DFT results

Task: estimate the r2SCANh result for Ag substituting for Ni in K3NiO2 (P41212) (1 in 4) (remark: doubtful: the run may have ended in a false, metastable or unconverged electronic or spin state).
Answer: theoretical largest Eg near the Fermi energy 2.191 eV, theoretical occupied-unoccupied gap 2.191 eV, total magnetic moment per cell 1 Bohr magnetons and max. atomic spin moment ms 0.921 Bohr magnetons

Task: estimate the HISS result for barium lanthanum ruthenium oxide (Ba2LaRuO6) (R-3, #148) (remark: not the ground state).
Answer: theoretical largest Eg near the Fermi energy 3.271 eV, theoretical occupied-unoccupied gap 3.271 eV and max. atomic spin moment ms 2.017 Bohr magnetons
In the lab, Ba2LaRuO6 (P-1) shows an ordered moment of 1.96 μB (powder, for Ru, neutron diffraction).

Q: What does HSE06 give for the point defect As_{P} (site 1 of 2) in P2WO8 (C2/m, #12) (25% As doping)?
A: The theoretical largest Eg near the Fermi energy is 3.652 eV and the theoretical occupied-unoccupied gap is 3.652 eV.

Q: What does HSE06+D3(BJ) give for Zr2Sn4S5ClSe6 (Cm, #8) (well-separated dopants)?
A: The theoretical largest Eg near the Fermi energy is 0.770 eV and the theoretical occupied-unoccupied gap is 0.000 eV.

Task: estimate the HSE06 result for the point defect Pb_{Ge} in Ge2N2O (Cmc21, #36) (site fraction 1/12).
Answer: theoretical largest Eg near the Fermi energy 3.594 eV and theoretical occupied-unoccupied gap 3.594 eV

Q: What does HSE06 give for the point defect Li_{Ag} in BaAgTeF (P4/nmm, #129) (site fraction 1/8)?
A: The theoretical largest Eg near the Fermi energy is 2.570 eV and the theoretical occupied-unoccupied gap is 2.570 eV.

Task: estimate the PBEsol+U result for yttrium manganese aluminum sulfide (Y3MnAlS7) (P63, #173) (remark: not the ground state).
Answer: theoretical largest Eg near the Fermi energy 1.877 eV and theoretical occupied-unoccupied gap 1.877 eV

Task: estimate the HSE06+D3(BJ) result for SbSe11Cl6 (P1) (close pair) (remark: doubtful: the cells may differ in a second way, such as a distortion that only some of them made, so their differences needn't come from the stated change).
Answer: theoretical largest Eg near the Fermi energy 1.144 eV and theoretical occupied-unoccupied gap 1.144 eV

Task: estimate the DD-r2SCANH result for Li4Cl3Br (Pm-3m).
Answer: theoretical largest Eg near the Fermi energy 9.091 eV and theoretical occupied-unoccupied gap 9.091 eV

Task: estimate the HSE06 result for the point defect V_{S}⁰ (site 2 of 6) in magnesium mercury zinc sulfide (MgHgZn4S6) (P3m1, #156) (36 atoms/cell).
Answer: theoretical largest Eg near the Fermi energy 1.926 eV and theoretical occupied-unoccupied gap 1.926 eV

Task: estimate the HSE06 result for the point defect Si_{P} in cesium sodium copper phosphide (CsNaCuP) (P21/m, #11) (site fraction 1/8) (remark: doubtful).
Answer: theoretical largest Eg near the Fermi energy 0.751 eV

Q: What does HSE12s give for pyrite-type SnO2 (Pa-3)?
A: The theoretical largest Eg near the Fermi energy is 3.086 eV and the theoretical occupied-unoccupied gap is 3.086 eV.
In the lab, SnO2 (P42/mnm) shows a band gap of 3.6 eV (300 K, optical).

Q: What does HSE06 give for the point defect Sn_{Sc}⁰ in scandium silver tin selenide (ScAgSn2Se4) (P2/m, #10) (32 atoms/cell)?
A: The theoretical largest Eg near the Fermi energy is 0.650 eV and the theoretical occupied-unoccupied gap is 0.000 eV.

Q: What does evGW0@r2SCAN give for the point defect Ir_{Rh} (site 1 of 2) in RhSi3As2 (P1, #1) (site fraction 1/6)?
A: The theoretical largest Eg near the Fermi energy is 1.032 eV and the theoretical occupied-unoccupied gap is 1.032 eV.

Task: estimate the HSE06 result for a neutral Ca-on-Rb antisite in RbCaCl3 (R3c) (40-atom cell).
Answer: theoretical largest Eg near the Fermi energy 5.497 eV, theoretical occupied-unoccupied gap 0.686 eV, total magnetic moment per cell 1 Bohr magnetons and max. atomic spin moment ms 0.157 Bohr magnetons

Task: estimate the r2SCANh result for the point defect Mn_{Sc} in rubidium scandium silver fluoride (Rb2ScAgF6) (R-3, #148) (site fraction 1/4) (remark: doubtful).
Answer: theoretical largest Eg near the Fermi energy 1.916 eV